Computed values

In experiments on unstrained CuYO2 (P63/mmc), a = 3.522, c = 11.42 Å (powder). r2SCAN meta-GGA gives 2H-CuYO2 (P6_3/mmc) ([0001] axis strained uniaxially by +0.8%) a lattice constant a of 3.523 Å, a lattice constant c of 11.42 Å, a density of 4.990 g/cm³, a mean distance to the nearest neighbour of 1.933 Å, a shortest distance from Cu to its first shell of neighbours of 1.816 Å and a longest distance from Cu to its first shell of neighbours of 1.816 Å.

Experiment gives ZnBaOS (Cmcm) a = 3.962, b = 12.854, c = 6.117 Å (240 K, diffraction, on the paper's own axes). r2SCAN meta-GGA predicts that orthorhombic ZnBaOS (Cmcm) has a lattice constant a of 3.948 Å, a lattice constant b of 12.91 Å, a lattice constant c of 6.129 Å, a density of 5.329 g/cm³ and a mean distance to the nearest neighbour of 2.286 Å.

As measured, unstrained AlRh (CsCl type, Pm-3m) has a = 2.986 Å. As measured, unstrained AlRh (Pm-3m) has a density of 8.1 g/cm³ (X-ray). r2SCAN meta-GGA predicts that B2 AlRh ((111) plane strained biaxially by +2%) has a lattice constant a of 3.005 Å, a density of 7.954 g/cm³, a mean distance to the nearest neighbour of 2.545 Å, a shortest distance from Al to its first shell of neighbours of 2.545 Å, a longest distance from Al to its first shell of neighbours of 2.621 Å and a strain normal to the (111) plane of -1.294 %.

As measured, SiO2 (amorphous, fused quartz glass) has a density of 2.2 g/cm³ (293 K). r2SCAN meta-GGA predicts that orthorhombic SiO2 (Ibam) has a lattice constant a of 4.849 Å, a lattice constant b of 10.77 Å, a lattice constant c of 8.929 Å, a density of 2.568 g/cm³, a mean distance to the nearest neighbour of 1.609 Å and a shortest distance from O to its first shell of neighbours of 1.607 Å.